First-principles data

* Y5Cu4Al (P4/mmm): PET-OMat-S (machine-learned potential) heat of formation -0.29 eV/atom
* Fe5Rh3 (Im-3m): DFT-LDA heat of formation 0.10 eV/atom
* hexagonal V2GaC (P63/mmc, No. 194), Mo incorporated on the vanadium sublattice, substitution level 1/16: r2SCAN+rVV10 D(E) averaged from about 0.4 eV below to about 0.4 eV above EF 0.554 states/eV per atom
* CaPd3Bi (Imma), neutral Pd-on-Bi antisite, 30-atom cell: r2SCAN+SOC D(E) averaged from about 0.4 eV below to about 0.4 eV above EF 0.476 states/eV per atom
* tetragonal SrNi2Ga2(101) surface (I4/mmm, No. 139), t_film = 11.5 Å: DFT (r2SCAN) average nearest-neighbour interatomic distance 2.451 Å, distance between the top and bottom atomic planes of the slab 10.44 Å, shortest interatomic distance d_min 2.272 Å
* rhombohedral NiO (R-3m, No. 166): PBEsol+DMFT largest screened d-shell local moment in the paramagnetic phase 1.878 Bohr magnetons, maximum instantaneous local moment of a d shell 1.908 Bohr magnetons
* AgFeO2 (C2/c): MS-B86bl net magnetic moment μ 0.25 μB/atom
* tetragonal Ti3Pd5 (P4/mmm, No. 123), Hf incorporated on the Pd sublattice (next to 9 Pd and 5 Ti), substitution level 1/20: PET-OMAD-S (machine-learned potential) substitutional energy 1.25 eV
* hexagonal BaAuSn(11-20) surface (P63/mmc, No. 194), t_film = 7.0 Å: r2SCAN+SOC work function 3.37 eV
* vacancy-ordered double perovskite Cs2TeBr6: DFT-LDA (remark: doubtful: it includes the strain energy of another functional's geometry) heat of formation -1.37 eV/atom
* tetragonal RuAl2 (I4/mmm, No. 139): r2SCANh (remark: doubtful) computed maximum bandgap in the neighbourhood of the Fermi energy 0.452 eV, computed E_LUMO − E_HOMO 0.452 eV; vs experimental value: RuAl2 (Fddd): band gap = 0.3 eV (polycrystal, 95% dense, Arrhenius fit of resistivity above 500 K)
* tetragonal Li2CuAsS4 (I-42m, No. 121), Cl incorporated on the S sublattice, substitution level 1/20: vdW-DF2 total spin magnetic moment of the cell 0.999 Bohr magnetons, maximum site-projected spin moment 0.136 Bohr magnetons
* orthorhombic Nb2W2Mo(110) surface (Fmm2, No. 42), t_film = 7.8 Å: DFT (r2SCAN) D(E) averaged from about 0.2 eV below to about 0.2 eV above EF 0.875 states/eV per atom
* rhombohedral BaCaIrGa(11-20) surface (R3m, No. 160), t_film = 6.5 Å: DFT (r2SCAN) average nearest-neighbour interatomic distance 2.723 Å, distance between the top and bottom atomic planes of the slab 5.204 Å, shortest interatomic distance d_min 2.413 Å
* rhombohedral In2Ga4AlAs7 (R3m, No. 160), neutral Al-on-Ga antisite (site 1 of 4), 56-atom host supercell: hybrid DFT (HSE06) computed maximum bandgap in the neighbourhood of the Fermi energy 0.715 eV, computed E_LUMO − E_HOMO 0.715 eV
* Mg4Pd5Bi4 (R3m): OFR2 D(E) averaged from about 0.4 eV below to about 0.4 eV above EF 0.359 states/eV per atom
* monoclinic VTaO4(001) surface (P21/c, No. 14), t_film = 10.0 Å: r2SCAN+D3(BJ) maximum site-projected spin moment 1.659 Bohr magnetons
* orthorhombic ordered CdSe0.4Te0.6 (Imm2, No. 44): bond-order (force field) atomic volume 31.3 Å³ per atom
* Sr2RhGa (R3m), (11-20) surface, 10.7 Å film: MGGAC D(E) averaged from about 0.2 eV below to about 0.2 eV above EF 0.672 states/eV per atom
* Zn3Mo2O9 (P21/m), Ti substituting for Mo (site 2 of 2), 1 in 4: r2SCAN+rVV10 total spin magnetic moment of the cell 2 Bohr magnetons, maximum site-projected spin moment 0.526 Bohr magnetons
* Cu4Al3 (R-3), neutral Al-on-Cu antisite (next to 6 Al and 8 Cu), 28-atom cell: revTPSS D(E) averaged from about 0.4 eV below to about 0.4 eV above EF 0.261 states/eV per atom
* Mg3Pt2Sn2 (P63/mmc), Ag substituting for Mg (11-fold site), 1 in 18: DFT (r2SCAN) D(E) averaged from about 0.4 eV below to about 0.4 eV above EF 0.292 states/eV per atom
* trigonal Rb2LiRhBr6(11-20) surface (P-3m1, No. 164), t_film = 7.3 Å: r2SCAN+SOC (remark: doubtful: it includes the strain energy of another functional's geometry) E_surf 0.15 J/m²
* BaY2S3 (P-3m1), (10-10) surface, 13.8 Å film: DFT (r2SCAN) average nearest-neighbour interatomic distance 2.746 Å, distance between the top and bottom atomic planes of the slab 12.62 Å, shortest interatomic distance d_min 2.556 Å
* Pt4GeSi (P4/mmm), neutral Si vacancy, 24-atom cell, from the pure elements: DFT (r2SCAN) formation energy 3.12 eV
* Y2CuGeBi (P63/mmc), neutral Y vacancy, 30-atom cell: r2SCAN+SOC D(E) averaged from about 0.4 eV below to about 0.4 eV above EF 0.348 states/eV per atom
* ordered HfSe1.2Te0.8, Sb incorporated on the Te sublattice (site 3 of 4) in a sheet, substitution level 1/8: BEEF-vdW (remark: doubtful) work function 5.39 eV
* tetragonal Ti8Si (I4/mmm, No. 139): DFT (PBEsol) B0 127 GPa
* hexagonal HfTaPd6 (P63/mmc, No. 194), neutral Pd-on-Ta antisite, 48-atom host supercell: BLYP D(E) averaged from about 0.4 eV below to about 0.4 eV above EF 0.298 states/eV per atom
* orthorhombic ordered In0.2Ga0.8Sb (Imm2, No. 44): DFT (PBEsol) heat of formation -0.12 eV/atom
* monoclinic CuZnP2O7 (C2, No. 5), neutral missing P atom, 33-atom host supercell: r2SCANh computed maximum bandgap in the neighbourhood of the Fermi energy 2.361 eV, computed E_LUMO − E_HOMO 1.117 eV, total spin magnetic moment of the cell 6 Bohr magnetons, maximum site-projected spin moment 1.448 Bohr magnetons
* GeSbTe3, Se incorporated on the Sb sublattice in a sheet, substitution level 1/8: DFT (PBEsol) work function 4.82 eV